- GaCo3Y4 (No. 25): AM05 net magnetization 0.1 Bohr magnetons per atom
- Al2CuCo (No. 225), neutral Al(Cu), 32-atom simulation cell, with respect to the elemental phases: BEEF-vdW (remark: doubtful: it includes the strain energy of another functional's geometry) defect formation energy 0.7 eV
- MgZn2Te3 (Cc), (010) surface, 19.8 Å film: optPBE-vdW E_vac − E_VBM 5.5 eV
- Ga2ScLa (No. 225): PET-OMat-S (machine-learned potential) GH 30.03 GPa, Young's modulus (Voigt–Reuss–Hill average) 77.63 GPa, elastic tensor component C11 78.74 GPa, elastic tensor component C12 54.22 GPa, elastic tensor component C44 53.85 GPa, νH 0.293
- CaMn2Bi2 (P21/m): hybrid DFT (HSE06) (remark: not the ground state) D(E) averaged from about 0.2 eV below to about 0.2 eV above EF 0.277 states/eV per atom, spin polarization near the Fermi level 47.40 %, maximum atom-resolved spin moment 4.244 μB; vs measured: CaMn2Bi2 (trigonal CaAl2Si2-type, P-3m1): ordered moment 3.85 μB (for Mn, neutron diffraction)
- Cu2CoZr(100) (No. 139), film 5.4 angstroms in thickness: DFT (PBEsol) mean nearest-neighbour distance 2.507 Å, extent of the slab's atomic coordinates along the surface normal 3.645 Å, shortest interatomic contact 2.484 Å
- Zn3GaAlN4 (Cc), neutral N vacancy (site 1 of 4), 36-atom cell, from the pure elements: SevenNet-l3i5+D3(BJ) (machine-learned potential) defect formation energy 2.5 eV
- Al4Cu2CoPt (No. 139): DFT (PBEsol) (remark: doubtful: two programs disagree under PBEsol) refractive index at 193 nm 1.480
- PuCaO4 (No. 166), neutral V(O) (10-fold site), 24 atoms/cell: hybrid DFT (HSE06) cell spin magnetic moment 10 μB, maximum atom-resolved spin moment 2.682 μB
- CaRbSb(100) (No. 129), film 13.3 angstroms in thickness: DFT (r2SCAN) E_vac − E_CBM 2.2 eV
- NiCoHf2Si2 (No. 160), neutral Ni(Si) (next to 3 Co and 1 Ni), 24 atoms/cell: PBEsol+DMFT largest long-lived d-shell local moment in the paramagnetic state 0.259 μB, maximum instantaneous local moment of a d shell 1.405 μB
- BaCoSi (P4/nmm), (100) surface, 7.8 Å film: r²SCAN+rVV10 net magnetization 0.1 Bohr magnetons per atom
- Cu2BaP2 (No. 129): DFT (r2SCAN) unit cell dimension a 4.291 Å, c 9.909 Å
- BaSiF6(110) (No. 225), film 12.1 angstroms in thickness: hybrid DFT (HSE06) E_vac − E_VBM 9.1 eV
- Zn5MgO6 (No. 12), neutral Mg(Zn) (site 1 of 3), 36 atoms/cell: DFT (PBEsol) calculated largest Eg near the Fermi energy 1.398 eV, calculated energy gap between occupied and unoccupied states 1.398 eV
- SnNiIn (No. 216), Cu(Ni), sublattice concentration 1/8: DFT (PBEsol) ΔE_sub 0.6 eV
- TaHfN (No. 129): DFT (PBEsol) bulk modulus B0 239 GPa
- CoO8Cl2, Br substituting for Cl in a sheet, 1 in 6: DFT (r2SCAN) unit cell dimension a 4.836 Å, vertical distance between the top and bottom atoms 6.574 Å, mean dopant-site bond length (CN = 4) 1.635 Å, per-atom area change ΔA/A0 1.477 %
- Ga3In4ScN8 (No. 8): DFT (r2SCAN) unit cell dimension a 12.44 Å, b lattice parameter 3.395 Å, c 11.84 Å
- Nb6MoCr (I4/mmm), (100) surface, 6.8 Å film: hybrid DFT (HSE06) (remark: doubtful: the cells may be in different spin or electronic states, so their differences needn't come from the stated change) work function φ 4.5 eV
- CuIr2Mg3 (No. 12), Au(Ir), sublattice concentration 1/8: vdW-DF-cx D(E) averaged from about 0.4 eV below to about 0.4 eV above EF 0.290 states/eV per atom
- CuRh5 (No. 12): MACE-MPA-0 (machine-learned potential) softest optical mode frequency at q = 0 (negative if unstable) 126.5 cm^-1
- 6H-Ta2Ba4O9 (No. 176), Cd(Ta), sublattice concentration 1/4: PBEsol+SOC calculated largest Eg near the Fermi energy 3.190 eV, calculated energy gap between occupied and unoccupied states 0.000 eV
- Co2Ru7Mo (No. 8), neutral V(Ru) (site 7 of 7), 30-atom simulation cell, with respect to the elemental phases: DFT (r2SCAN) defect formation energy 2.3 eV
- TiBi4 (C2/c): hybrid DFT (HSE06) (remark: doubtful: it includes the strain energy of another functional's geometry) formation enthalpy 0.0 eV atom⁻¹
- TaZrHf2S8 (No. 8), As(S) (site 6 of 8), sublattice concentration 1/16: optB88-vdW D(E) averaged from about 0.4 eV below to about 0.4 eV above EF 0.230 states/eV per atom
- Zn3Zr4Hf (No. 123), Ti(Zr) (next to 4 Hf, 4 Zn and 4 Zr), sublattice concentration 1/16: HSE03 D(E) averaged from about 0.4 eV below to about 0.4 eV above EF 0.654 states/eV per atom
- VTiSi4 (No. 12): DFT (PBEsol) (remark: without LO-TO splitting) top zone-centre optical mode 467 cm^-1
- HgCaSrP2(110) (No. 36), film 12.3 angstroms in thickness: vdW-DF-C09 (remark: doubtful: it includes the strain energy of another functional's geometry) surface energy per unit area 1.2 J m⁻²
- InGaSSe (Pmn21), (100) surface, 5.8 Å film: DFT (LDA) calculated band-gap energy 0.6 eV
- Sr2TeBr2 (No. 164), neutral V(Br), 30-atom simulation cell, with respect to the elemental phases: DFT (LDA) (remark: doubtful: it includes the strain energy of another functional's geometry) defect formation energy 4.4 eV
- MnMg2I6, neutral V(Mn) in a sheet, 36 atoms/cell: DFT (r2SCAN) vertical distance between the top and bottom atoms 3.413 Å, mean radial shift ⟨Δr⟩ of the defect's first neighbours (negative if inward) 0.106 Å, maximum displacement of a host atom from its unrelaxed position 0.126 Å